Simulation summary

compound & symmetry & case & experiment & theory & remark & result \\
\hline
BaTiV2O8 & C2/m & - & - & HSE06 & - & calculated bandgap 3.9 eV \\
rock-salt MgO & - & -2% strain applied along the [001] axis & unstrained MgO (Fm-3m): volume 9.34 Å³/atom (diffraction) & PBEsol & - & mean atomic volume 9 Å³ per atom \\
B2GeO6Zn & R-3 & - & - & AM05 & doubtful & harmonic mean of the directional hole effective masses 1.974 mₑ \\
In2La2O2SSe3 & Pmc21 & - & - & SevenNet-0 (machine-learned potential) & without LO-TO splitting & maximum zone-center phonon frequency (no LO-TO splitting) 476 cm-1 \\